Simulation summary

an estimate of Ce³⁺'s light (r2SCAN+U ΔSCF and a learned potential's force constants, scaled to measurement) run on Ca3Li4N6Si2 (C2/m) finished: est. Ce(III) 5d-to-4f transition energy in emission = 2.09 eV
r2SCAN meta-GGA run on O10RbV4 (C2/m), (001) surface finished: work function φ = 5.34 eV
the study of adsorption in HSE06+D4 (starting from r2SCAN's structures) run on Ni2Ge (P4/nmm), (001) surface finished: HSE06+D4 adsorption energy of hydrogen = 0.27 eV, E_ads of CO (HSE06+D4) = -1.67 eV, HSE06+D4 adsorption energy difference ΔE_H* − ΔE_CO* = 1.93 eV
r2SCAN meta-GGA run on Zr5In7Ga5Sn3 (I4/m) finished: incompressibility = 89 GPa
r2SCAN meta-GGA run on Nb3Pd2S4Se2 (R3m), spin-unpolarized finished: crystal density = 6.22 g/cm^3, atomisation energy per atom = 4.98 eV atom⁻¹, N(E_F) = 0.76 per eV per atom
r2SCAN meta-GGA run on Ti2W (P-3m1), (01-12) surface finished: surface energy per unit area = 2.32 J/m^2
HSEsol run on silver tellurite (Ag2TeO3) (P2_1/c) finished: average volume per atom = 15.0 Å^3/atom; vs experiment: volume 15.13 Å³/atom (diffraction)
r2SCAN meta-GGA run on BaCuIr3Sc4 (P4/nmm) finished: formation energy = -0.74 eV atom⁻¹
r2SCAN meta-GGA run on Al2InZr (I4/mmm), (112) surface finished: surface energy per unit area = 1.22 J/m^2
r2SCAN+U+rVV10 run on strontium titanium oxide (SrTiO3) (R-3) finished: average volume per atom = 13.1 Å^3/atom; vs experiment: SrTiO3 (Pm-3m): volume 11.85 Å³/atom (diffraction)
r2SCAN meta-GGA run on Ag3CdAl2 (P-6m2) finished: shear modulus μ = 40.9 GPa, modulus of elasticity in tension = 108 GPa
r2SCAN meta-GGA run on Cs3Ga3Te2S4 (C2/c) finished: calculated energy band gap = 2.35 eV
r2SCAN meta-GGA run on BBa3O3P (P6_3/mmc) finished: crystal density = 4.65 g/cm^3, signed distance to the hull of all other phases (positive above) = -34 meV atom⁻¹, atomisation energy per atom = 5.53 eV atom⁻¹
r2SCAN+rVV10 run on N2ScZr2 (R-3m), (01-18) surface finished: work function φ = 3.14 eV
r2SCAN meta-GGA run on Cs3Cu2Cl5 (Pnma) finished: magnetic moment per atom = 0.00 μB/atom
r2SCAN+U run on O6Si2W (C2/c) finished: maximum local magnetic moment = 0.87 Bohr magnetons, magnetisation μ_0M = 0.00 T, energy by which FM order is favored over the best competing order = -37 meV per magnetic atom
r2SCAN meta-GGA run on AgGe8IrPd20Te6 (Cm) finished: magnetic moment per atom = 0.00 μB/atom
r2SCAN meta-GGA run on bismuth scandate (BiScO3) (Pnma), (010) surface finished: surface energy per unit area = 0.76 J/m^2
r2SCAN meta-GGA run on ErGe2Pd3 (C2/m) finished: ΔE for the lowest-energy site swap of two unlike atoms = 1.64 eV
r2SCAN+rVV10 run on tin(IV) selenide (SnSe2) (P2/m) finished: formation energy = -0.41 eV atom⁻¹; vs experiment: SnSe2 (P-3m1): formation enthalpy -121.34 kJ/mol, or -0.41919 eV/atom
r2SCAN meta-GGA run on ordered Sr0.5Ca0.5Cu2 (Imm2) finished: formation energy = -0.03 eV atom⁻¹
RPBE run on Au5Hf12Os4Re5 (Cmmm), (100) surface (remark: on (100), next to Au) finished: dissociative adsorption barrier of gas-phase H2O (RPBE) = 1.43 eV, DFT-RPBE transition state energy for dissociative chemisorption of H2O = 1.43 eV, dissociative chemisorption energy of H2O with fragments on neighbouring sites at the RPBE level = 1.05 eV
r2SCAN meta-GGA run on WNiP2 (P63/mmc) finished: incompressibility = 205 GPa
r2SCAN meta-GGA run on Ni2Sn (I4/mmm) finished: average volume per atom = 14.2 Å^3/atom